## ordered NaBr0.5Cl0.5 (P4/mmm, no. 123)
HSE06@PBE results
calculated VBM–CBM gap: 5.63 eV

## AsIn3Sb2 (P-3m1, no. 164)
PBEsol+D3(BJ) results
electronic density of states near the Fermi level (within about 0.2 eV): 0.545 states/eV per atom

## Cs2F6Hf (P-3, no. 147), neutral V_Cs defect, periodic cell with 27 atoms
revPBE results
total spin moment m_s of the cell: 1 μ_B
largest local spin magnetic moment μ_spin: 0.076 μ_B

## InN3ScY(010) slab (Imm2, no. 44), 4.7-Å-thick slab
GGA-PBEsol results
CBM depth below vacuum: 2.31 eV

## rutile GeO2 (P42/mnm, no. 136)
GGA-PBEsol results
ΔE_f: -1.79 eV atom⁻¹
observed: formation enthalpy = -580.1 kJ/mol (298.15 K)

## ordered Sn0.25Ge0.5Si0.25 (I212121, no. 24)
PET-OMat-S (machine-learned potential) results
volume per atom: 25.7 Å³ per atom

## SnTe2(001) slab (Pa-3, no. 205), 7.5-Å-thick slab
GGA-PBEsol results
surface formation energy: 0.12 J m⁻²

## Cd2ZnHgSSe3 (Pm), Sb substituting for Se (next to 1 Cd, 2 Hg and 1 Zn), 1 in 12
GGA-PBE results
remark: doubtful: it includes the strain energy of another functional's geometry
ΔE_sub: 1.73 eV

## N4Nb3V(11-20) slab (P-6m2, no. 187), 5.8-Å-thick slab
SevenNet-l3i5 (machine-learned potential) results
surface formation energy: 1.65 J m⁻²

## IInTe (P21/c, no. 14), free-standing 2D crystal, number of layers: 2
PBE+D3(BJ) results
calculated smallest direct gap: 1.312 eV

## ordered YTa0.5Nb0.5O4 (C2, no. 5), neutral V_O defect (site 2 of 4), 24-atom cell, chemical potentials of the pure elements
GGA-PBEsol results
remark: doubtful: it includes the strain energy of another functional's geometry
defect formation energy: 6.14 eV

## Ba3O9Sn2Zr (P4/mmm, no. 123), neutral Li_i defect, 30-atom cell, chemical potentials of the pure elements
r²SCAN results
defect formation energy: 1.30 eV

## Al2Ga2Lu3O12Sc (R3, no. 146)
PBE0 results
calculated VBM–CBM gap: 6.63 eV

## Bi3TeSe2 (P3m1), neutral Se vacancy (site 3 of 4), 36-atom cell, from the pure elements
DFT-LDA results
defect formation energy: 2.06 eV

## OsPt4 (R-3m, no. 166), neutral V_Pt defect (next to 12 Pt), 35-atom supercell, Pt-rich conditions
MACE-MPA-0 (machine-learned potential) results
defect formation energy: 1.02 eV

## HfS8TaZr2, Lu_Zr defect (site 1 of 2) in a sheet, 1 out of 4
GGA-PBEsol results
electronic density of states near the Fermi level (within about 0.4 eV): 0.193 states/eV per atom

## PbI2, sheet
DFT-LDA results
CBM depth below vacuum: 3.80 eV

## BP (P63/mmc, no. 194), free-standing 2D crystal, 1L
DFT-LDA results
valence band maximum below the vacuum level: 5.28 eV

## C2O4Pb (P-1, no. 2), N_C defect (site 1 of 2), 1 out of 8
HSE06@PBE results
calculated energy of the lowest unoccupied state relative to the highest occupied state: 2.094 eV
total spin moment m_s of the cell: 1 μ_B
largest local spin magnetic moment μ_spin: 0.157 μ_B

## zinc-blende SiGe (F-43m)
GLLB-SC results
calculated smallest direct gap: 2.217 eV

## CoGeNiSi(001) slab (P21, no. 4), 9.2-Å-thick slab
GGA-PBE results
surface formation energy: 0.98 J m⁻²

## Pt3SSe5 (P3m1, no. 156)
SCAN results
electronic density of states near the Fermi level (within about 0.4 eV): 0.164 states/eV per atom

## PdPtSi (I-4m2, no. 119), neutral Pd_Pt defect, periodic cell with 24 atoms
r²SCAN results
mean outward relaxation of the nearest neighbours around the defect: 0.019 Å
maximum host-atom displacement: 0.019 Å

## Hf2CSn MAX phase (P63/mmc), Y substituting for Hf, 6.25% Y
GGA-PBEsol results
length of lattice vector a: 3.320 Å
unit-cell edge length c: 14.41 Å
average of the 3 shortest interatomic distances from the doping site: 2.403 Å
relative change in mean atomic volume: 1.581 %

## Al2As3B(11-20) slab (P3m1, no. 156), 3.8-Å-thick slab
HSE results
valence band maximum below the vacuum level: 5.94 eV

## BaFe2S4(100) slab (I4/m, no. 87), 10.9-Å-thick slab
PET-OMat-S (machine-learned potential) results
surface formation energy: 0.18 J m⁻²

## H2KN(100) slab (P42/ncm, no. 138), 5.0-Å-thick slab
PBEsol+D3 results
valence band maximum below the vacuum level: 3.34 eV

## CaO4S (Pmn21, no. 31), neutral V_Ca defect, periodic cell with 24 atoms
GGA-PBEsol results
mean outward relaxation of the nearest neighbours around the defect: 0.016 Å
maximum host-atom displacement: 0.435 Å

## BrCl2Na3 (P-6m2, no. 187)
GGA-PBE results
volume per atom: 24.7 Å³ per atom

## beta-N4Sn3
GGA-PBE results
bulk modulus: 105 GPa
observed: N4Sn3 (γ, spinel, Fd-3m): bulk modulus = 149 GPa (equation of state)

## Ge4Si7Sn (P1, no. 1)
GGA-PBEsol results
remark: doubtful
calculated energy of the lowest unoccupied state relative to the highest occupied state: 0.175 eV

## CoNiSi4 (R-3m, no. 166), neutral Si_Co defect, periodic cell with 24 atoms
LAK results
electronic density of states near the Fermi level (within about 0.4 eV): 0.230 states/eV per atom